Formula	Symmetry	System	experimental value	Theory	Remark	Result
ytterbium oxysulfide (Yb₂O₂S)	P-3m1	at 3 GPa	-	r²SCAN	-	volume 15.0 Å³ per atom
molybdenum tetrabromide (MoBr₄)	C2/m	uniaxially strained by +1.6% along [001]	-	rVV10	-	largest spin moment on one atom 0.759 μB; energy relative to the unstrained cell 0.329 meV/atom; uniaxial stress, positive in tension 0.216 GPa
Mg4PbSiO8	P3m1	-	-	r²SCAN	-	volume 11.5 Å³ per atom
Fe₉Mo₃Co₂	Amm2	at 15 GPa	-	r²SCAN	doubtful	theoretical band gap 0.00 eV
PbHg₃SSe₃	P3m1	(0001)-plane biaxial strain: -4.5%	-	optB88-vdW	-	energy relative to the unstrained cell 24.90 meV/atom; mean in-plane stress, positive in tension -2.844 GPa
Zn4S3Te	Pm	-	-	r²SCAN	-	theoretical smallest direct gap 1.340 eV
Mo₃Re₅	P4/mmm	-	-	LDA	-	density of states within about 0.2 eV of the Fermi level 0.877 states/eV per atom
Nb₅B₆	Cmmm	(100)-plane biaxial strain: -1.6%	-	GGA-PBEsol	-	density of states within about 0.4 eV of the Fermi level 0.264 states/eV per atom; energy relative to the unstrained cell 10.87 meV/atom; mean in-plane stress, positive in tension -10.54 GPa
W₄Ir₂PtAg	Pmm2	(001)-plane biaxial strain: +0.5%	-	r2SCAN-L	-	density of states within about 0.2 eV of the Fermi level 0.526 states/eV per atom
Sc6Zr3SO2	C2/m	+4.5% shear strain between [001] and [010]	-	r²SCAN	-	density of states within about 0.4 eV of the Fermi level 0.860 states/eV per atom; energy relative to the unstrained cell 5.601 meV/atom; shear stress 2.085 GPa
Pt2Pd3Si4	P3m1	at 10 GPa	-	BEEF-vdW	-	density of states within about 0.2 eV of the Fermi level 0.347 states/eV per atom
PbCd₂ZnSe₄	Cm	(010)-plane biaxial strain: -0.8%	-	r²SCAN	-	volume 28.7 Å³ per atom
NbPtIn	P-62m	same cell size and shape as ZrPtIn	-	v2-sregTM	-	density of states within about 0.2 eV of the Fermi level 1.226 states/eV per atom
La₂Rh₄CuBi₃	P-4m2	-	-	GGA-PBEsol	-	bulk modulus 116 GPa
CaPbSn₂O₆	P4/mmm	-	-	r²SCAN	doubtful	hole mass (harmonic mean over directions) 1.700 m_e
Ti₃Cu₄	I4/mmm	-	volume 13.86 Å³/atom (diffraction)	GGA-PBEsol	-	volume 13.4 Å³ per atom